{"compound": "rhombohedral GaInSc2O6", "space_group": "R3, no. 146", "system": "Cd atom occupying a Ga lattice site (Cd(Ga)), 1 in every 4 substituted", "method": "DFT-LDA", "remark": "doubtful: it includes the strain energy of another functional's geometry", "substitutional energy [eV]": 4.17}
{"compound": "orthorhombic ordered Si0.5Ge0.5", "space_group": "Imm2, no. 44", "system": "neutral interstitial H (H(i)), germanium-rich, 32 atoms/cell", "method": "DFT (PBEsol)", "defect formation energy [eV]": 0.88}
{"compound": "wurtzite cadmium sulfide(11-20) surface", "system": "6.3 Å thick layer", "method": "DFT (PBE)", "conduction band minimum below the vacuum level [eV]": 4.11, "experimental value": "CdS (P63mc): electron affinity 4.5 eV"}
{"compound": "ε-Ag3Sn", "space_group": "Pmmn", "system": "(100) surface, 4.9 Å film", "method": "DFT (PBE)", "calculated energy gap [eV]": 0.00, "experimental value": "bulk Ag3Sn (Pmmn): band gap 0 eV (a metal, no gap)"}
{"compound": "trigonal ordered ZnSe0.5Te0.5", "space_group": "P3m1, no. 156", "method": "PET-MAD-S 1.6 (machine-learned potential)", "highest zone-center phonon frequency of the computed cell [1/cm]": 212.6}
{"compound": "Ti5SiN8", "space_group": "I-4", "system": "neutral Ti vacancy (site 1 of 2), 28-atom cell", "method": "LAK", "remark": "doubtful", "total spin moment ms of the cell [μB]": 4}
{"compound": "AlGaSeS", "system": "sheet", "method": "DFT (PBEsol)", "remark": "doubtful", "ionisation energy [eV]": 6.01}
{"compound": "B1 cadmium oxide(110) surface", "system": "6.6 Å thick layer", "method": "DFT (r2SCAN)", "work function Φ [eV]": 5.06}
{"compound": "rhombohedral TaTiC2(11-20) surface", "space_group": "R-3m, no. 166", "system": "6.2 Å thick layer", "method": "DFT (PBEsol)", "specific surface energy [J m-2]": 3.92}
{"compound": "orthorhombic Ga2InAs3(010) surface", "space_group": "Imm2, no. 44", "system": "12.5 Å thick layer", "method": "DFT (PBE)", "ionisation energy [eV]": 4.89}
{"compound": "monoclinic ordered TaGe0.5Si1.5", "space_group": "C2, no. 5", "method": "DFT (PBE)", "length of lattice vector a [Å]": 4.850, "length of lattice vector b [Å]": 8.641, "c [Å]": 4.986, "density ρ [g/cc]": 9.433, "⟨dNN⟩ [Å]": 2.568, "average distance from Ta to its 10 nearest neighbors [Å]": 2.759}
{"compound": "WNbS2Se2", "system": "As atom occupying a Se lattice site (As(Se)) (next to 2 Nb and 1 W) in a sheet, 8.33% As-doped, at an in-plane biaxial strain of +1.6%", "method": "DFT (PBEsol)", "remark": "doubtful", "work function Φ [eV]": 5.52}
{"compound": "Ni3TeO6", "space_group": "R3", "method": "DFT (r2SCAN)", "remark": "not the ground state", "maximum local spin moment [μB]": 1.653, "experimental value": "ordered moment 1.93 μB (for Ni, taken as equal on the three Ni sites, at 1.5 K, by neutron diffraction, on a powder)"}
{"compound": "InGaSeTe", "space_group": "R3m", "system": "sheet, 2 layers", "method": "r2SCAN+D3(BJ)", "⟨dNN⟩ [Å]": 2.633, "thickness t measured between outermost atomic centres [Å]": 13.60, "mean interlayer distance [Å]": 8.472}
{"compound": "zinc-blende AlP", "space_group": "F-43m", "system": "neutral H interstitial, 54-atom cell, P-rich", "method": "DFT (r2SCAN)", "remark": "doubtful", "defect formation energy [eV]": 2.11}
{"compound": "rhombohedral Zn4Mg3O7", "space_group": "R3m, no. 160", "system": "neutral vacancy on the Zn sublattice (V(Zn)) (site 1 of 4), supercell of 42 atoms", "method": "PW91", "total spin moment ms of the cell [μB]": 1.998, "maximum local spin moment [μB]": 0.399}
{"compound": "monoclinic Ge6Si(001) surface", "space_group": "C2/m, no. 12", "system": "film thickness: 9.2 Å, termination: H", "method": "DFT (PBE)", "surface energy referenced to the bulk and molecular H2 [J m-2]": 0.271}
{"compound": "rhombohedral ordered Mg0.5Zn0.5O(11-20) surface", "space_group": "R-3m, no. 166", "system": "6.0 Å thick layer", "method": "DFT (PBE)", "remark": "doubtful: it includes the strain energy of another functional's geometry", "specific surface energy [J m-2]": 1.92}
{"compound": "orthorhombic AlPtCoTi", "space_group": "Pmmm, no. 47", "method": "DFT (PBE)", "length of lattice vector a [Å]": 3.371, "length of lattice vector b [Å]": 4.025, "c [Å]": 4.154}
{"compound": "orthorhombic Zn5S3SeTe(010) surface", "space_group": "Imm2, no. 44", "system": "7.9 Å thick layer", "method": "DFT (r2SCAN)", "specific surface energy [J m-2]": 0.41}
{"compound": "trigonal Nb2CN", "space_group": "P-3m1, no. 164", "system": "at a (0001) biaxial strain of +2%", "method": "DFT (PBEsol)", "density of states within about 0.4 eV of the Fermi energy [states/eV per atom]": 0.423}
{"compound": "orthorhombic Ru2TaScSi2", "space_group": "Pmn2_1, no. 31", "method": "r2SCAN+rVV10", "remark": "doubtful: it includes the strain energy of another functional's geometry", "formation energy per atom [eV per atom]": -0.82}
{"compound": "NbWSe4", "space_group": "Cm", "system": "sheet, 2 layers", "method": "DFT-LDA", "density of states within about 0.2 eV of the Fermi energy [states/eV per atom]": 0.555}
{"compound": "ZrTiO4", "space_group": "P21", "method": "r2SCANh", "calculated energy gap [eV]": 3.82, "experimental value": "ZrTiO4 (alloy, Pbcn): band gap 3.65 eV (diffuse reflectance at room temperature)"}